rVV10 run on C5H4Br2OS2 in C2/c finished: mean atomic volume = 14.7 Å³ per atom [observed: volume 15.00 Å³/atom (100 K, diffraction)]
HSE run on NiLaBaSbO₆ in No. 8, on the lattice of BaLaNiBiO6 finished: calculated band gap = 3.63 eV
GGA-PBEsol run on CrFe5Al2 in I4/mmm, -1.2% uniaxial strain along [001] finished: density of states within about 0.2 eV of the Fermi energy = 0.881 states/eV per atom, electron spin polarization in an energy window around E_F = 40.45 %, largest local spin magnetic moment μ_spin = 2.248 μ_B, magnetocrystalline anisotropy energy (positive for an easy axis) = -0.005 meV/atom, uniaxial magnetocrystalline anisotropy constant K_u (positive for easy axis) = -0.076 MJ/m³, μ_orb of the most magnetic element = 0.020 μ_B
GGA-PBEsol run on Au₃TeSe₃Br in No. 160 (remark: doubtful: it relaxed to a cell whose proportions differ from the given one's by over 8%) finished: formation energy per atom = 0.05 eV per atom